Simulation summary

Compound	Space group	System	Theory	Remark	Result	measured
rhombohedral C1 In2 N1	R$\bar{3}$m	neutral C vacancy (V$_\text{C}$), calculated in a cell of 28 atoms	PBE	-	DOS within ~0.4 eV of E$_{F}$ 0.320 states/eV per atom	-
Hf2ZrTiO8	Cmm2	neutral O vacancy (site 4 of 4), 24-atom cell	PBE	-	mean outward NN displacement Δr around the defect 0.098 angstrom; displacement d$_{max}$ of the most displaced host atom 0.115 angstrom	-
monoclinic Cu1 Ga1 S1 Se1	Cc	-	PBEsol	-	mean atomic volume 20.1 Å³ per atom	-
spinel Ge$_{3}$N$_{4}$	-	vanadium incorporated on the Ge sublattice (4-fold site), sublattice concentration 1/12	r2SCAN	doubtful: it includes the strain energy of another functional's geometry	substitution energy -1.02 eV	-
triclinic As2 B1 Cs1 O8 Zn1	P$\bar{1}$	-	PBE	-	effective mass of electrons 0.54 m₀	-
WMo3Se8	P-6m2	neutral Mo vacancy (site 1 of 2), 36-atom cell	r2SCAN+D3(BJ)	doubtful: the moment doesn't fit the electron count, so bands are partly filled on this k-mesh	cell spin magnetic moment 0.678 μB; largest local spin magnetic moment μ$_{spin}$ 0.084 μB	-
orthorhombic titanium silicide (TiSi)	Cmmm	(100)-oriented surface, 3.7 Å thin film	PBE	-	avg. NN distance r$_{NN}$ 2.683 angstrom; slab thickness between the outermost nuclei 2.013 angstrom; minimum interatomic distance 2.683 angstrom	-
trigonal As1 B1	P3m1	-	HSE06@PBE	-	calculated minimum direct band gap 1.099 eV	As1 B1 (zinc blende, F-43m): smallest direct gap = 4.12 eV (300 K, spectroscopic ellipsometry)
tetragonal Se1 Te1	P4/mmm	(110)-oriented surface, 17.2 Å thin film	WC	doubtful	DOS within ~0.2 eV of E$_{F}$ 0.601 states/eV per atom	-
rhombohedral Li1 Na1 Nb1 O6 Ta1	R3	-	MACE-MPA-0+D3(BJ) (machine-learned potential)	-	elastic modulus C$_{44}$ 60.93 GPa; highest zone-center phonon frequency of the computed cell 912.0 cm-1; enthalpy of mixing ΔH$_{mix}$ from the R3 end members Li$_{2}$TaNbO$_{6}$ and Na$_{2}$TaNbO$_{6}$ 20.21 meV atom⁻¹; isotropic Poisson ratio (VRH) 0.259; longitudinal acoustic velocity (polycrystalline average) 5.947 km s⁻¹; aggregate shear-wave velocity V$_{S}$ 3.393 km s⁻¹	-
monoclinic Mo2 S2 Se1 Te1	Pm	two-dimensional crystal, 2 layers thick	HSE06@PBE	-	calculated band-gap energy 1.32 eV	-
Ga4AsP3	P-43m	-	LDA	-	Voigt–Reuss–Hill shear modulus 53.71 GPa; VRH-averaged elastic modulus E 133.3 GPa; enthalpy of mixing ΔH$_{mix}$ from the F$\bar{4}$3m end members GaAs and GaP 6.722 meV atom⁻¹; isotropic Poisson ratio (VRH) 0.241; calculated Vickers hardness (empirical relation) 8.111 GPa; longitudinal acoustic velocity (polycrystalline average) 5.869 km s⁻¹	-
monoclinic tungsten molybdenum sulfide (WMoS$_{4}$)	Pm	two-dimensional crystal, 2 layers thick	LDA	doubtful	IP 5.59 eV	-
tetragonal barium iron phosphide (BaFe$_{2}$P$_{2}$)	I4/mmm	(101)-oriented surface, 14.5 Å thin film	LDA	doubtful	DOS within ~0.2 eV of E$_{F}$ 0.736 states/eV per atom	-
CsCl-type AlCo	-	-	EAM (force field)	-	mean atomic volume 13.1 Å³ per atom	-
In3AlP2As2	Pm	-	GW (G0W0 from PBE)	-	calculated band-gap energy 0.98 eV	-
orthorhombic O4 Si1 Zn2	Pbam	-	r2SCAN+D3(BJ)	-	effective mass of electrons 0.31 m₀	-
trigonal S1 Se3 Ta1 W1	P3m1	Bi incorporated on the S sublattice (Bi$_\text{S}$), sublattice concentration 1/4	r2SCAN+rVV10	-	DOS within ~0.4 eV of E$_{F}$ 0.318 states/eV per atom	-
orthorhombic SiP	-	two-dimensional crystal, 2 layers thick	PBE+D3(BJ)	-	IP 5.45 eV	-
Na6AsPS4Se4	P1	-	PBEsol	-	harmonic mean of the directional hole effective masses 0.832 m₀; enthalpy of mixing ΔH$_{mix}$ from the P21 end members Na$_{3}$PS$_{2}$Se$_{2}$ and Na$_{3}$AsS$_{2}$Se$_{2}$ 0.182 meV atom⁻¹	-
rock-salt TlI	-	(110)-oriented surface, 10.1 Å thin film	PBE	-	E$_{vac}$ − E$_{CBM}$ 2.81 eV	TlI (Cmcm): electron affinity = 3 eV (p-type)
NaBiS2	R-3m	neutral Na-on-Bi antisite, 28-atom cell	LDA	-	cell spin magnetic moment 0.000 μB; largest local spin magnetic moment μ$_{spin}$ 0.000 μB	-
tetragonal tantalum vanadium carbide (TaVC$_{2}$)	P4/mmm	(110)-oriented surface, 4.3 Å thin film	r2SCAN	-	work function 3.44 eV	-
RhGe	Pnma	(001) surface, 12.9 Å film	PBEsol	-	work function 4.64 eV	-
rock-salt NbC	Fm-3m	(001) surface, 8.9 Å film	LDA	-	DOS within ~0.2 eV of E$_{F}$ 0.403 states/eV per atom	-
monoclinic Cd1 H4 O4 Zn1	P2/m	two-dimensional crystal, 2 layers thick	MACE-MPA-0+D3(BJ) (machine-learned potential)	-	cleavage energy E$_{cl}$ 0.42 J/m²	-
trigonal As3 B1 Ga2	P3m1	(11$\bar{2}$0)-oriented surface, 5.8 Å thin film	PBEsol	doubtful: it includes the strain energy of another functional's geometry	specific surface energy 0.62 J/m²	-
CsTlI2	P-3m1	(10-10) surface, 9.0 Å film	PBEsol	doubtful: it includes the strain energy of another functional's geometry	specific surface energy 0.09 J/m²	-
L10 NiFe	P4/mmm	(110)-oriented surface, 10.5 Å thin film	PBE	-	work function 4.40 eV	-
InGa2P3	I-4m2	neutral H interstitial, 30-atom cell	PBEsol	-	displacement d$_{max}$ of the most displaced host atom 0.485 angstrom	-
C54 TiGe$_{2}$	Fddd	(100)-oriented surface, 3.7 Å thin film	r2SCAN	-	DOS within ~0.2 eV of E$_{F}$ 0.564 states/eV per atom	-
NbMo2S3Se3	Cm	sheet, 1 layer	LDA	-	DOS within ~0.2 eV of E$_{F}$ 0.440 states/eV per atom	-